{"formula": "CaCo₂PSi", "sg": "I4mm", "xc": "HSE06", "bulk modulus B [GPa]": 136}
{"formula": "NaCaLuH6", "sg": "P-6", "case": "at 5 GPa", "xc": "r2SCAN", "remark": "without LO-TO splitting", "highest-frequency Γ mode without LO–TO splitting [cm^-1]": 1343}
{"formula": "ordered Hg₀.₂Cd₀.₈Se₀.₄Te₀.₆", "sg": "R3m", "xc": "Stillinger-Weber (force field)", "modulus of rigidity (Hill average) [GPa]": 21.74, "VRH Young's modulus [GPa]": 56.43, "elastic modulus C11 [GPa]": 77.60, "elastic modulus C12 [GPa]": 31.82, "elastic modulus C13 [GPa]": 29.49, "elastic modulus C33 [GPa]": 81.36}
{"formula": "ordered In₀.₅Ga₀.₂₅Al₀.₂₅Sb₀.₇₅As₀.₂₅", "sg": "P1", "xc": "MACE-MPA-0 (machine-learned potential)", "V/N [A^3/atom]": 31.1}
{"formula": "C₂GeZr", "sg": "P3m1", "xc": "LDA", "V/N [A^3/atom]": 14.0}
{"formula": "LaScIn2O6", "sg": "R-3", "xc": "HSE06", "formation energy [eV atom⁻¹]": -2.57}
{"formula": "P₄Sn₃", "sg": "P4̄3m", "xc": "PET-OMAD-S (machine-learned potential)", "V/N [A^3/atom]": 24.3}
{"formula": "AuPd₃W₂", "sg": "Pmm2", "case": "+2.4% axial strain in the [001] direction", "xc": "r2SCAN", "electronic DOS in a window of about ±0.2 eV centered on the Fermi energy [states/eV per atom]": 0.514, "energy relative to the unstrained structure [meV per atom]": 7.790, "uniaxial stress (tension positive) [GPa]": 6.573}
{"formula": "inverse Heusler CoFe₂Si", "sg": "F4̄3m", "case": "(001) plane strained biaxially by -0.75%", "xc": "PBEsol", "magnetic moment [Bohr magnetons per atom]": 1.22, "lab value": "unstrained CoFe2Si (F-43m): saturation moment per atom = 1.22 μB (polycrystal, 5 K, SQUID magnetometry at 5 T)"}
{"formula": "Sn3GeS4", "sg": "Pm", "case": "on the lattice of Sn3GeSe4", "xc": "r2SCAN+rVV10", "remark": "without LO-TO splitting", "highest-frequency Γ mode without LO–TO splitting [cm^-1]": 312}
{"formula": "δ′-NbN", "sg": "P63/mmc", "case": "-1.5% uniaxial strain along [1-100]", "xc": "CHGNet 0.3.0 (machine-learned potential)", "energy relative to the unstrained structure [meV per atom]": 0.818, "uniaxial stress (tension positive) [GPa]": -1.326}
{"formula": "GeHfO₈Si₂", "sg": "Cmm2", "case": "P = 4.5 GPa", "xc": "r2SCAN", "V/N [A^3/atom]": 9.2}
{"formula": "Au₃CsRb₂Sb₂", "sg": "R3̄m", "case": "cell parameters taken from CsRb₂Au₃As₂", "xc": "DD-r2SCANH", "computed band gap [eV]": 1.65}
{"formula": "CoPt₈", "sg": "I4/mmm", "xc": "HSE03", "magnetic moment [Bohr magnetons per atom]": 0.52}
{"formula": "half-Heusler BiHfRh", "xc": "r2SCAN+rVV10", "hole effective mass (harmonic mean over directions) [m₀]": 0.240}
{"formula": "Al₃PdSr", "sg": "I4mm", "case": "+1.12% [001]/[110] shear strain", "xc": "LAK", "electronic DOS in a window of about ±0.2 eV centered on the Fermi energy [states/eV per atom]": 0.406}
{"formula": "Ni₈Sn", "sg": "I4/mmm", "case": "(001) plane strained biaxially by -3%", "xc": "PBEsol", "electronic DOS in a window of about ±0.2 eV centered on the Fermi energy [states/eV per atom]": 1.442, "spin polarization near the Fermi level [%]": -47.69, "largest local magnetic moment (spin contribution) [Bohr magnetons]": 0.328, "energy relative to the unstrained structure [meV per atom]": 17.76, "average in-plane stress (σxx + σyy)/2 (tensile > 0) [GPa]": -9.078}
{"formula": "Ba₂S₂Te₂Ti", "sg": "I4/mmm", "case": "cell parameters taken from Ba₂ZrS₂Te₂", "xc": "AM05", "electronic DOS in a window of about ±0.2 eV centered on the Fermi energy [states/eV per atom]": 0.294}
{"formula": "AlMo₅PtRu", "sg": "Pmm2", "xc": "PBEsol", "lowest zone-center optical phonon frequency (negative if imaginary) [cm^-1]": 118.2, "electron-phonon coupling strength λ": 0.737, "mean free path le of conduction electrons at 300 K [nm]": 2.605}
{"formula": "ordered Hf₀.₅Zr₀.₅O₂", "sg": "Pmn2₁", "xc": "DSH", "computed band gap [eV]": 5.36}
{"formula": "CuPtScSn", "sg": "F4̄3m", "xc": "r2SCAN", "formation energy [eV atom⁻¹]": -0.71}
{"formula": "ordered In₀.₂₅Ga₀.₂₅Al₀.₅N", "sg": "Amm2", "case": "(001) plane strained biaxially by -0.5%", "xc": "HSE06", "computed minimum direct band gap [eV]": 2.900}
{"formula": "Li2ThGeSeS3", "sg": "Pm", "xc": "HSE06", "computed band gap [eV]": 1.79}
{"formula": "CoCu3Al2", "sg": "Cmmm", "xc": "SevenNet-0 (machine-learned potential)", "modulus of rigidity (Hill average) [GPa]": 33.81, "VRH Young's modulus [GPa]": 93.74, "VRH Poisson's ratio": 0.386, "polycrystalline longitudinal sound velocity [km/s]": 5.190, "polycrystalline shear wave velocity [km/s]": 2.235, "Debye characteristic temperature from elastic data [K]": 324.7}
{"formula": "ordered Zn₀.₅Cd₀.₅S₀.₂₅Se₀.₂₅Te₀.₅", "sg": "Fmm2", "xc": "PBEsol", "hole effective mass (harmonic mean over directions) [m₀]": 0.161, "modulus of rigidity (Hill average) [GPa]": 19.64, "VRH Young's modulus [GPa]": 52.44, "maximum phonon frequency at Γ (simulation cell) [cm^-1]": 264.4, "ΔE_mix vs. I4̄2m Cd₄SSeTe₂ and I4̄2m Zn₄SSeTe₂ [meV per atom]": 11.16, "VRH Poisson's ratio": 0.335}
{"formula": "Cr₂Nb", "sg": "Fd3̄m", "case": "cell parameters taken from VCr₂", "xc": "AM05", "magnetic moment [Bohr magnetons per atom]": 0.00}
{"formula": "AgGaHg₂S₄", "sg": "I4̄2m", "xc": "r2SCAN+SOC", "hole effective mass (harmonic mean over directions) [m₀]": 0.367}
{"formula": "GeSi₂Sn₃", "sg": "Imm2", "case": "(001) plane strained biaxially by -1%", "xc": "GFN1-xTB (tight binding)", "lowest zone-center optical phonon frequency (negative if imaginary) [cm^-1]": 22.09}
{"formula": "AsAuPb", "sg": "R3m", "xc": "PBEsol", "formation energy [eV atom⁻¹]": 0.30}
{"formula": "Al₂As₃Ga", "sg": "I4̄m2", "case": "-1% axial strain in the [001] direction", "xc": "r2SCAN", "mean transverse strain ε_trans [%]": 0.319}
{"formula": "Al₂LaSiSn", "sg": "P3m1", "xc": "HSE06", "V/N [A^3/atom]": 24.3}
{"formula": "CCdN₂", "sg": "R3̄m", "xc": "HSE06", "remark": "without LO-TO splitting", "highest-frequency Γ mode without LO–TO splitting [cm^-1]": 2056}